DFT results

Ca-Mg-Zn-Al compound CaMgZnAl in F-43m, external pressure of 4.5 GPa by LAK => atomic volume 19.8 Å³/atom
PoGa2S4 in I4/m, biaxially strained by +3.6% in the (001) plane by r²SCAN => atomic volume 26.5 Å³/atom
zinc molybdenum oxide ZnMoO4 in I4_1/a by r²SCAN => atomic volume 11.2 Å³/atom [measured: ZnMoO4 (P-1): volume 14.27 Å³/atom (diffraction)]
potassium lithium arsenide KLi2As in Pmmn by PBEsol => atomic volume 22.8 Å³/atom